DFT results

orthorhombic inverse perovskite Ca3SiO in Pnma by Boltzmann equation in r2SCAN -> relative coherence contribution to the lattice thermal conductivity at 300 K (BTE, r2SCAN) 14.94 %, lattice thermal conductivity anisotropy κ_max/κ_min at 300 K (r2SCAN) 1.1, r2SCAN phonon thermal conductivity κ_ph in the direction of poorest heat conduction at 300 K 3.35 W m-1 K-1, mean relative phonon linewidth at 300 K (r2SCAN) 2.6 %, average lattice thermal conductivity at 300 K from the Boltzmann transport equation with r2SCAN 3.46 W m-1 K-1
NiMn(CO3)2 in R-3, temperature: 300 by r2SCAN+U (remark: without scattering by spins) -> r2SCAN+U Boltzmann-transport lattice thermal conductivity κ_l along the highest-κ direction at 300 K 9.15 W m-1 K-1, average κ_L at 300 K without isotope scattering (r2SCAN+U, phonon BTE) 8.82 W m-1 K-1, BTE-calculated LTC along the a axis at 300 K using r2SCAN+U 9.15 W m-1 K-1, r2SCAN+U phonon thermal conductivity in the b direction at 300 K from the Boltzmann transport equation 9.15 W m-1 K-1, phonon thermal conductivity in the c direction at 300 K from the BTE with r2SCAN+U force constants 7.96 W m-1 K-1
FeNbO4 in P2_12_12_1 by r2SCAN+U -> cell volume per atom 11.0 A^3/atom; vs experimental value: FeNbO4 (P2/c): volume 10.82 Å³/atom (diffraction)
Hf(SeO3)2 in P-3 by r2SCAN+rVV10 -> cell volume per atom 14.9 A^3/atom